r2SCAN+D4 run on lithium nitrate (R3̄c) finished: cell parameter a = 4.658 Å, cell length c = 14.865 Å; vs measured: a = 4.692, c = 15.22 Å
optB88-vdW run on Bi12GeO20 (I23) finished: compression modulus = 60 GPa; vs measured: bulk modulus 63.3 GPa
SCAN run on antifluorite lithium selenide finished: volume per atom = 17.7 Å³/atom; vs measured: volume 18.05 Å³/atom (diffraction)
r²SCAN run on benitoite (BaTiSi₃O₉) finished: compression modulus = 121 GPa; vs measured: bulk modulus 117.9 GPa (benitoite, low-pressure hexagonal, single crystal, single-crystal X-ray diffraction compression)
r²SCAN run on Mn₂Mo₃O₈ (P6₃mc) finished: volume per atom = 11.4 Å³/atom; vs measured: volume 11.48 Å³/atom (293 K, diffraction)
revPBE+D3 run on Laves phase CsBi₂ finished: cell parameter a = 9.659 Å; vs measured: a = 9.746 Å (C15)
PBE0 run on spinel zinc cobaltite finished: volume per atom = 9.3 Å³/atom
PBE+D3 run on Sc₅Ga₃ (P6₃/mcm) finished: volume per atom = 20.3 Å³/atom
r²SCAN run on trigonal lithium hexafluorozirconate finished: top Γ-point phonon frequency ν_max with the long-range dipole-dipole (LO-TO) correction = 633 1/cm
HSE06 with spin-orbit coupling run on half-Heusler lithium zinc nitride, geometry: r2SCAN finished: calculated min. direct gap = 1.90 eV; vs measured: band gap 1.91 eV (at an unstated temperature)
r²SCAN run on δ-cesium lead iodide finished: volume per atom = 46.6 Å³/atom; vs measured: volume 47.46 Å³/atom (295 K, diffraction)
B3LYP run on α-cobalt(II) iodide (remark: it relaxed far from the starting structure) finished: volume per atom = 49.6 Å³/atom
rev-vdW-DF2 run on cubic potassium manganese fluoride finished: spin moment at the Mn site = 4.11 μ_B; vs measured: ordered moment 5 μB (perovskite, for Mn)
OFR2 run on lacunar spinel GaV4Se8 (F-43m) finished: spin moment at the V site = 1.18 μ_B
revPBE run on zinc blende gallium nitride finished: top Γ-point phonon frequency ν_max with the long-range dipole-dipole (LO-TO) correction = 681 1/cm, wavenumber of the LO mode at the zone centre = 681 1/cm; vs measured: zone-centre LO phonon 742 cm⁻¹ (zincblende)
r2SCAN+rVV10 run on tetragonal lanthanum dicarbide finished: cell parameter a = 3.935 Å, cell length c = 6.566 Å; vs measured: a = 3.934, c = 6.572 Å (CaC2 type, 297 K, neutron diffraction)
LDA run on LiCrGe₂O₆ (P2₁/c) finished: volume per atom = 10.3 Å³/atom; vs measured: volume 10.79 Å³/atom (295 K, diffraction)
r2SCAN+rVV10 run on 2H-SnS2 (P-3m1) finished: aggregate shear modulus = 22.6 GPa, E (polycrystalline average) = 56.0 GPa, ν_iso = 0.239, elastic stiffness constant C11 = 135 GPa, elastic stiffness constant C12 = 35.9 GPa, elastic stiffness constant C13 = 11.4 GPa
B3LYP run on β-gallium(III) selenide finished: calculated bandgap energy = 2.16 eV; vs measured: band gap 2.04 eV (β, 77 K, indirect, electroabsorption)
r2SCANh run on 2H-molybdenum diselenide (P6₃/mmc) finished: formation energy from the elements = -0.77 eV/atom; vs measured: formation enthalpy -234.4 kJ/mol (298 K, fluorine combustion calorimetry)
HSE06+D3 run on calcium magnesium orthosilicate olivine finished: cell parameter a = 10.982 Å, b-axis lattice constant = 6.308 Å, cell length c = 4.778 Å; vs measured: a = 11.11, b = 6.389, c = 4.828 Å (diffraction, on the paper's own axes)
revPBE run on WAl₄ (Cm) finished: magnetization M = 0.00 μ_B/atom
BEEF-vdW run on AlB2-type MnB2 (P6/mmm) finished: formation energy from the elements = -0.33 eV/atom; vs measured: formation enthalpy -94.1 kJ/mol (hexagonal, 298.15 K)
rVV10 run on pyrochlore yttrium dititanate (Fd3̄m) finished: volume per atom = 12.0 Å³/atom; vs measured: volume 11.70 Å³/atom (293 K, diffraction)